WYN3 (space group #11)
functional: HSE06 hybrid DFT
theoretical band gap: 2.34 eV

VFeF6 (space group R-3)
functional: MACE-MPA-0 (machine-learned potential)
bulk modulus: 27 GPa

Mg4Co2Fe (space group #139)
functional: DFT (PBEsol)
remark: without LO-TO splitting
highest zone-center phonon: 352 cm-1

GeSi2 (space group P3m1)
functional: r2SCAN meta-GGA
lattice constant a: 3.895 Å
lattice constant c: 9.537 Å
density: 3.413 g/cm³
mean distance to the nearest neighbour: 2.375 Å
shortest distance from Si to its first shell of neighbours: 2.351 Å
longest distance from Si to its first shell of neighbours: 2.406 Å

scheelite scandium orthovanadate
functional: evGW@r2SCAN
theoretical band gap: 4.99 eV
expt.: ScVO4 (I41/amd): optical gap = 3.49 eV (77 K, lowest band of the luminescence excitation spectrum)

AlTaMoC (space group #187)
functional: DFT (PBEsol)
density of states within about 0.2 eV of the Fermi level: 0.420 states/eV per atom
shear modulus (Hill average): 130.7 GPa
Young's modulus (Hill average): 322.5 GPa
elastic constant C11: 361.1 GPa
elastic constant C12: 86.96 GPa
elastic constant C13: 147.8 GPa

Al2Zn2Ca (space group #69)
functional: HSE06 hybrid DFT
theoretical band gap: 0.00 eV

VTi3C4 (space group #221)
functional: r2SCAN-L
volume: 9.8 Å³/atom

AlB2P2As (space group #44), at 7.5 GPa
functional: HSE06 hybrid DFT
theoretical band gap: 0.80 eV

TiAl2 (space group Cmmm), +4.5% shear strain between [100] and [001]
functional: HSE06 hybrid DFT
lowest optical phonon at the zone centre (negative if imaginary): 222.3 cm⁻¹

PNO2F6 (space group #65), at 1 GPa
functional: HSE06+D3
volume: 11.6 Å³/atom

Sb2Se2Te (space group #160), uniaxial strain ε = -1.2% along [1-100]
functional: r2SCAN+D3(BJ)
mean transverse strain: 0.394 %

Ca4AsS2Cl (space group #139)
functional: r2SCAN meta-GGA
volume: 24.5 Å³/atom

ZnAuPt2 (space group #25)
functional: SevenNet-0 (machine-learned potential)
formation energy: -0.22 eV/atom

ZrMoN (space group Pmn21)
functional: PBEsol+DMFT
theoretical band gap: 0.00 eV

Bi2Sn2NaK (space group #99)
functional: r2SCAN meta-GGA
density: 5.279 g/cm³
mean distance to the nearest neighbour: 3.263 Å
lattice constant a: 5.563 Å
lattice constant c: 7.292 Å
mean distance from the Sn site to its 4 nearest neighbours: 3.145 Å

AgAu2Cu2 (space group #15), (001) in-plane biaxial strain of +0.75%
functional: HSE03
volume: 15.6 Å³/atom

Pt2Co5Mn (space group #139)
functional: HSE06 hybrid DFT
density of states within about 0.2 eV of the Fermi level: 0.235 states/eV per atom
spin polarisation near the Fermi level: -29.60 %
largest spin moment on one atom: 4.078 μB

OsSbS (space group #14)
functional: PET-OMAD-S (machine-learned potential)
bulk modulus: 150 GPa

GaIn2Lu2N5 (space group #166)
functional: r2SCAN+D3(BJ)
remark: without LO-TO splitting
highest zone-center phonon: 614 cm-1

HfZr2SnC4 (space group P3m1)
functional: DFT (PBEsol)
bulk modulus: 150 GPa

GaHg2AgTe4 (space group #121), lattice fixed to that of AgCd2GaTe4
functional: HSEsol+SOC
theoretical band gap: 0.20 eV

GaLu3C (space group #221)
functional: HSE06 hybrid DFT
remark: without LO-TO splitting
highest zone-center phonon: 420 cm-1

Cd2ZnTe3 (space group P3m1), -0.5% biaxial strain in the (0001) plane
functional: SevenNet-0 (machine-learned potential)
lowest optical phonon at the zone centre (negative if imaginary): 27.23 cm⁻¹

YLaRbKTe4 (space group #10)
functional: r2SCAN meta-GGA
mean distance from Te to its 6 nearest neighbours: 3.403 Å

barium trisulfide (BaS3) (space group #113), ε_biax = +1.5% in the (001) plane, all other strains zero
functional: DFT-LDA
energy relative to the unstrained cell: 2.780 meV/atom
mean in-plane stress, positive in tension: 1.632 GPa

SiTeS (space group #24)
functional: PET-MAD-S 1.6 (machine-learned potential)
transverse speed of sound in a polycrystal: 2.112 km/s
elastic Debye temperature: 228.4 K

ZrHfLu2N2O4 (space group #5)
functional: MS1
electron effective mass: 0.57 m_e

GaZnY2 (space group #71)
functional: r2SCAN meta-GGA
volume: 22.6 Å³/atom

NiSi (space group I41/amd)
functional: r2SCAN meta-GGA
density of states within about 0.2 eV of the Fermi level: 0.497 states/eV per atom
mean Fermi velocity: 4.442 10⁵ m/s
Drude plasma energy (mean over directions): 5.800 eV
Drude plasma energy (in the basal plane): 6.213 eV
Drude plasma energy (along c): 4.869 eV
resistivity times mean free path, ρλ (mean over directions): 8.571 10⁻¹⁶ Ω m²
expt.: NiSi (Pnma): plasma energy = 3.8 eV (Drude fit to optical constants)

CdZnSe2 (space group #26)
functional: r2SCAN meta-GGA
formation energy: -0.79 eV/atom

TlCaO6Br (space group #149)
functional: DFT-LDA
remark: doubtful
hole mass (harmonic mean over directions): 3.486 m_e